Computed values

Crystal & Space group & Method & Remark & Heat of formation [eV per atom] & experimental value \\
\hline
Mg$_{2}$ScNbO$_{6}$ & P4/mmm & r2SCAN & - & -2.67 & - \\
Ga4Ge & R-3m & MACE-MPA-0 (machine-learned potential) & - & 0.13 & - \\
ordered WS$_{1.25}$Se$_{0.75}$ & Pm & PBE+D3(BJ) & - & -0.80 & - \\
NbMoSe$_{3}$Te & P3m1 & PBE+rVV10L & doubtful: it includes the strain energy of another functional's geometry & -0.65 & - \\
In$_{6}$AlAs$_{7}$ & Cm & r2SCAN & - & -0.42 & - \\
Cs4BiNbBr12 & R-3m & r2SCAN & - & -1.62 & - \\
Pb2CuCdO4 & I4mm, No. 107 & rVV10 & - & -0.93 & - \\
ordered Cd$_{0.25}$Hg$_{0.75}$Cl$_{2}$ & P$\bar{4}$2m & PET-OMat-S+D3(BJ) (machine-learned potential) & - & -0.92 & - \\
GaB$_{2}$AsSb$_{2}$ & P3m1 & PET-OMat-S (machine-learned potential) & - & 0.33 & - \\
Au$_{2}$ZnSiSe$_{4}$ & I$\bar{4}$ & PET-OMat-S (machine-learned potential) & - & -0.26 & - \\
BaLi$_{2}$S$_{2}$ & P$\bar{3}$m1 & LDA & - & -1.86 & - \\
Ni2GeSi & Pmc21 & PBEsol & - & -0.46 & - \\
Sr2TaSnO6 & P4/mmm & PBEsol & - & -2.63 & - \\
orthorhombic nickel monosilicide & Pnma & AM05 & doubtful: it includes the strain energy of another functional's geometry & -0.59 & formation enthalpy = -20.5 kcal/mol, or -0.444 eV/atom (298 K) \\
Pb$_{3}$SnTi$_{2}$O$_{9}$ & Cmmm & LAK & doubtful: it includes the strain energy of another functional's geometry & -2.34 & - \\
ordered Mg$_{0.75}$Zn$_{0.25}$O & Cmmm & PBEsol & - & -2.47 & - \\
ThIr2 & Fd-3m & r2SCAN & - & -0.87 & formation enthalpy = -234 kJ/mol (give or take 0.035, by high-temperature direct synthesis calorimetry) \\
ordered In$_{0.25}$Ga$_{0.75}$Te$_{0.25}$Se$_{0.75}$ & P3m1 & MACE-MPA-0+D3(BJ) (machine-learned potential) & - & -0.48 & - \\
NbSbCl & R3m & LDA & - & -0.76 & - \\
NaCu$_{3}$O$_{2}$ & R$\bar{3}$m & MACE-MPA-0 (machine-learned potential) & - & -0.73 & - \\
GaH$_{2}$F & P4/mmm & r2SCAN & - & -0.77 & - \\
SnGeSiO$_{6}$ & P2 & PBE & - & -1.81 & - \\
ZrTaSi$_{4}$ & Amm2 & SevenNet-0 (machine-learned potential) & - & -0.54 & - \\
B$_{4}$N$_{3}$As & Amm2 & r2SCAN+rVV10 & - & -0.34 & - \\
CuAgCl$_{2}$ & P4/mmm & PBE & - & -0.29 & - \\
Cu$_{3}$NbSe$_{2}$S$_{2}$ & Cmm2 & r2SCAN & - & -0.68 & - \\
ZnSiN2 & R3m & revPBE & - & -0.34 & - \\
V2CuSi4 & Cmcm & PBE & - & -0.31 & - \\
2H-tin disulfide & - & PBE+D3(BJ) & - & -0.53 & formation enthalpy = -40 kcal/mol (berndtite) \\
Tl5VF9 & Pmc21 & PBE+U & - & -2.42 & - \\
ordered Hf$_{0.5}$Zr$_{0.5}$O$_{2}$ & P4/mmm & PBE & - & -3.37 & - \\
Fe3Si & Fm-3m & PBEsol & - & -0.39 & formation enthalpy = -93.8 kJ/mol (298 K) \\